Simulation summary

hieratite (K₂SiF₆); r2SCAN+D4; theoretical band gap 8.6 eV [lab value: optical gap = 9.6 eV (powder, 7.3 K, exciton peak in synchrotron VUV luminescence excitation spectrum)]
PtTaSi₂(100) surface (space group Pmn2₁), film 3.5 angstroms in thickness; PBEsol; theoretical band gap 0.0 eV
Ga₃AlIn₄Sb₈ (space group I4̄m2); PBEsol; theoretical band gap 0.0 eV
half-Heusler ZnNiSb(110) surface, film 8.3 angstroms in thickness; PBE; theoretical band gap 0.0 eV
Au3NbSe2S2 (space group Cmm2); GW (G0W0@PBE); theoretical band gap 0.9 eV
Zr₃Hf₃Si₂O₁₆ (space group F222); HSE06@PBE; theoretical band gap 5.9 eV
TaScLi₂S₄ (space group P2/m); WC; theoretical band gap 0.0 eV
In2SeS (space group R3m); HSE06@PBE; theoretical band gap 0.9 eV
Sc₃GaO₆ (space group R3); PBE0; theoretical band gap 6.8 eV
SiGeO₄ (space group P6₃mc); PBEsol+D3(BJ); theoretical band gap 3.6 eV
Bi₂Te₃ (space group R3̄m), 2D sheet, 3 ML; HSE06@PBE; theoretical band gap 0.7 eV [lab value: Bi2Te3 (R-3m): band gap = 0.1 eV (film, 2 layers, Scanning tunnelling spectroscopy)]
WZ InP; LDA; theoretical band gap 0.7 eV [lab value: InP (P63mc): band gap = 1.42 eV (nanostructure, 300 K, photoluminescence)]